Simulation summary

DFT-r2SCAN gives Ti2Pt2NiCuAl2 [P-4m2] (at 5 GPa) a density of states within about 0.2 eV of the Fermi level of 0.584 states/eV per atom.
In the lab, unstrained SiO2 (P42/mnm) shows an optical gap of 8.75 eV (single crystal, 290 K, optical absorption threshold). DFT-HSE06 gives low cristobalite (silica) (+2% biaxial strain in (110), no Poisson relaxation) a computed smallest direct gap of 7.313 eV, an energy relative to the unstrained cell of 1.752 meV/atom and a mean in-plane stress, positive in tension of 0.919 GPa.
PET-OMAD-S (machine-learned potential) predicts that Al2Se2Te [Immm] has a bulk modulus of 47 GPa.
r2SCAN+rVV10 predicts that MoCu$_{2}$ [C2/c] has an energy of formation of 0.3 eV/atom.